Simulation summary

- orthorhombic Sr<sub>3</sub>PdP<sub>4</sub> in Immm, orthorhombic, (010) surface, 13.6 Å film: r2SCAN+SOC work function Φ 3.3 eV
- orthorhombic HfTi<sub>7</sub>N<sub>4</sub> in Imm2, orthorhombic, (010) surface, 10.4 Å film: r2SCAN meta-GGA work function Φ 3.6 eV
- hexagonal Mg<sub>3</sub>Ga in P-6m2, hexagonal, (11-20) surface, 6.4 Å film: HSE06 hybrid DFT (remark: doubtful) work function Φ 3.5 eV
- orthorhombic WPd<sub>3</sub> in Pmmn, orthorhombic, (100) surface, 9.0 Å film: DFT (PBEsol) work function Φ 5.2 eV
- orthorhombic Fe<sub>4</sub>Ni<sub>5</sub> in Immm, orthorhombic, (010) surface, 4.4 Å film: r2SCAN meta-GGA (remark: doubtful: a label or description may not fit the structure that was computed) work function Φ 4.1 eV
- Ti<sub>2</sub>MoAl, slab cut parallel to the (110) plane, about 14 Å thick, with Ta for the outermost Ti: mBEEF work function Φ 5.0 eV
- Hf<sub>2</sub>CuGe, slab cut parallel to the (010) plane, about 8 Å thick (on the ordered crystal's own axes): HSE06 hybrid DFT work function Φ 3.6 eV
- AuCu3 in Pmmm, (110) surface, 8.6 Å film: MS0 work function Φ 4.9 eV
- monoclinic Pt<sub>7</sub>Ag<sub>4</sub> in C2/m, monoclinic, (001) surface, 13.4 Å film: r2SCAN meta-GGA work function Φ 5.4 eV
- rhombohedral Ti<sub>2</sub>RhC in R-3m, rhombohedral, (11-20) surface, 4.4 Å film: r2SCAN+SOC work function Φ 3.7 eV
- tetragonal Hf<sub>4</sub>TiN<sub>4</sub> in I4/m, tetragonal, (001) surface, 9.0 Å film: WC work function Φ 2.5 eV
- hexagonal Co in P6/mmm, hexagonal, (10-11) surface, 9.8 Å film: DFT-LDA work function Φ 5.3 eV; vs lab value: Co (P63/mmc): work function 5 eV (UPS)
- Pt<sub>2</sub>ZnGe<sub>2</sub>, slab cut parallel to the (11-20) plane, about 9 Å thick (on the ordered crystal's own axes), with Ni for the outermost Pt: r2SCAN meta-GGA work function Φ 4.5 eV
- tetragonal BaIrRhP<sub>2</sub> in I-4m2, tetragonal, (100) surface, 3.9 Å film: HISS (remark: doubtful: the cells may differ in a second way, such as a distortion that only some of them made, so their differences needn't come from the stated change) work function Φ 4.5 eV
- orthorhombic NbCoAl in Pnma, orthorhombic, (100) surface, 6.0 Å film: HSE06 hybrid DFT work function Φ 4.2 eV
- Co2V2O7 in C2/m, (110) surface, 9.8 Å film: BEEF-vdW work function Φ 6.4 eV
- monoclinic UAg<sub>2</sub>Tl<sub>2</sub>Se<sub>4</sub> in C2/m, monoclinic, (010) surface, 6.3 Å film: DFT (PBEsol) work function Φ 4.5 eV
- tetragonal TaVGe in P4/nmm, tetragonal, (100) surface, 5.4 Å film: r2SCAN meta-GGA work function Φ 4.4 eV
- monoclinic Sc<sub>3</sub>SiSe<sub>2</sub> in C2/c, monoclinic, (010) surface, 11.4 Å film: r2SCAN meta-GGA work function Φ 3.7 eV
- BaMgZnGa2 in I-4m2, (100) surface, 6.8 Å film: DFT-LDA work function Φ 2.8 eV
- monoclinic TaWS<sub>3</sub>Se in Pm, monoclinic, 2D sheet, 2 layers: HSE06+D3(BJ) (remark: doubtful) work function Φ 5.7 eV
- rhombohedral Ti<sub>3</sub>NbC<sub>2</sub>N<sub>2</sub> in R3m, rhombohedral, (11-20) surface, 4.6 Å film: r2SCAN meta-GGA work function Φ 3.6 eV
- hexagonal TiMoAlC in P6<sub>3</sub>mc, hexagonal, (11-20) surface, 7.5 Å film: HSE06 hybrid DFT work function Φ 3.6 eV
- tetragonal V<sub>8</sub>Ru in I4/mmm, tetragonal, (110) surface, 18.8 Å film: r2SCAN meta-GGA work function Φ 4.9 eV
- trigonal Zr<sub>3</sub>Ta<sub>2</sub>AlC<sub>2</sub> in P3m1, trigonal, (11-20) surface, 6.3 Å film: DFT-LDA work function Φ 3.1 eV
- LaHf2Ir2 in I4/mmm, (100) surface, 8.9 Å film: mTASK work function Φ 2.9 eV
- tetragonal Ta<sub>4</sub>RhCo in P4/mcc, tetragonal, (101) surface, 7.8 Å film: HSE06 hybrid DFT work function Φ 4.3 eV
- BaMg2Ga6 in Immm, (100) surface, 6.5 Å film: AM05 work function Φ 3.2 eV
- orthorhombic HfZrGe<sub>2</sub> in Pmc2<sub>1</sub>, orthorhombic, (010) surface, 16.0 Å film: HSE06 hybrid DFT work function Φ 3.8 eV
- Ti4SiC2S in P-6m2, (11-20) surface, 4.6 Å film: r2SCAN meta-GGA work function Φ 3.7 eV
- trigonal Pd<sub>2</sub>Te<sub>2</sub>SeS in P3m1, trigonal, 2D sheet, 2 layers: rev-vdW-DF2 (remark: doubtful) work function Φ 6.1 eV
- 4H(a)-TaSe<sub>2</sub>, 2D sheet, 1 layer: rVV10 work function Φ 5.5 eV; vs lab value: TaSe2 (P63/mmc): work function 5.5 eV (film, 4 layers, in-situ ultraviolet photoemission)